{"compound": "InSb (indium monoantimonide)", "system": "Hf_In, 1 in 16", "method": "DFT (r2SCAN)", "calculated largest gap near EF [eV]": 0.365, "calculated energy of the lowest unoccupied state relative to the highest occupied state [eV]": 0.000, "observed": "undoped InSb (zincblende, F-43m): band gap 0.18 eV (298 K)"}
{"compound": "GeSSe", "space_group": "C2, monoclinic", "system": "Se_S×, 36-atom cell", "method": "DFT (PBEsol)", "calculated largest gap near EF [eV]": 1.470, "calculated energy of the lowest unoccupied state relative to the highest occupied state [eV]": 1.470}
{"compound": "BiScSeTe2", "system": "neutral Bi vacancy in a sheet, 20-atom cell", "method": "revTPSS", "calculated largest gap near EF [eV]": 0.702, "calculated energy of the lowest unoccupied state relative to the highest occupied state [eV]": 0.000}
{"compound": "HfZrO₄ (hafnium zirconate)", "space_group": "P4̄m2, tetragonal", "system": "Zr_Hf×, 24-atom cell", "method": "HSE06@PBE", "calculated largest gap near EF [eV]": 6.220, "calculated energy of the lowest unoccupied state relative to the highest occupied state [eV]": 6.220}
{"compound": "MgCuP", "space_group": "Pnma, orthorhombic", "method": "mBJ", "calculated largest gap near EF [eV]": 0.528, "calculated energy of the lowest unoccupied state relative to the highest occupied state [eV]": 0.528}
{"compound": "Ga3Al5As8", "space_group": "P3m1", "system": "neutral Ga-on-Al antisite (site 5 of 5), 48-atom cell", "method": "DFT (PBE)", "calculated largest gap near EF [eV]": 0.805, "calculated energy of the lowest unoccupied state relative to the highest occupied state [eV]": 0.805}
{"compound": "SnPb3Te4", "space_group": "Pm-3m", "system": "neutral Pb-on-Sn antisite, 32-atom cell", "method": "r²SCANh", "calculated largest gap near EF [eV]": 0.627, "calculated energy of the lowest unoccupied state relative to the highest occupied state [eV]": 0.627}
{"compound": "LiGaS₂ (lithium gallium disulfide)", "space_group": "I4̄2d, tetragonal", "system": "As_S, 1 in 16", "method": "DFT (PBE)", "calculated largest gap near EF [eV]": 1.669, "calculated energy of the lowest unoccupied state relative to the highest occupied state [eV]": 0.641, "observed": "undoped LiGaS2 (Pna21): band gap 4.15 eV"}
{"compound": "β-anhydrous magnesium chloride", "space_group": "P3̄m1, trigonal", "system": "under +1% of biaxial strain in the (0001) plane", "method": "HSE06@PBE", "calculated largest gap near EF [eV]": 6.571, "calculated energy of the lowest unoccupied state relative to the highest occupied state [eV]": 6.571, "observed": "unstrained MgCl2 (R-3m): band gap 9.2 eV"}
{"compound": "K₃BaSe₂Cl", "space_group": "P4/mmm, tetragonal", "method": "hybrid DFT (HSE06)", "calculated largest gap near EF [eV]": 1.877, "calculated energy of the lowest unoccupied state relative to the highest occupied state [eV]": 1.877}
{"compound": "InAlSb₂", "space_group": "P3m1, trigonal", "system": "Al_In×, 36-atom cell", "method": "HSE06@PBE", "calculated largest gap near EF [eV]": 1.231, "calculated energy of the lowest unoccupied state relative to the highest occupied state [eV]": 1.231}
{"compound": "SnSiO₄", "space_group": "Cmmm, orthorhombic", "system": "Sb_Sn, 1 in 4", "method": "PBE+D3(BJ)", "calculated largest gap near EF [eV]": 1.262, "calculated energy of the lowest unoccupied state relative to the highest occupied state [eV]": 0.000}
{"compound": "GaAlO₃", "space_group": "R32, rhombohedral", "method": "BLYP", "calculated largest gap near EF [eV]": 4.273, "calculated energy of the lowest unoccupied state relative to the highest occupied state [eV]": 4.273, "observed": "GaAlO3 (alloy, R-3c): band gap 6.45 eV (film, XPS energy-loss onset)"}
{"compound": "C (carbon)", "space_group": "Fd3̄m, cubic", "system": "P_C, 1 in 54", "method": "DFT (PBEsol)", "calculated largest gap near EF [eV]": 3.592, "calculated energy of the lowest unoccupied state relative to the highest occupied state [eV]": 0.000, "observed": "undoped C (diamond, Fd-3m): band gap 5.48 eV (CVD)"}
{"compound": "Cd₂STe", "space_group": "P3m1, trigonal", "system": "Vac_Cd× (next to 3 S and 1 Te), 36-atom cell", "method": "PBE+D4", "calculated largest gap near EF [eV]": 0.623, "calculated energy of the lowest unoccupied state relative to the highest occupied state [eV]": 0.000}
{"compound": "GeSi2O6", "space_group": "C2", "system": "neutral Ge-on-Si antisite, 36-atom cell", "method": "WC", "calculated largest gap near EF [eV]": 4.396, "calculated energy of the lowest unoccupied state relative to the highest occupied state [eV]": 4.396}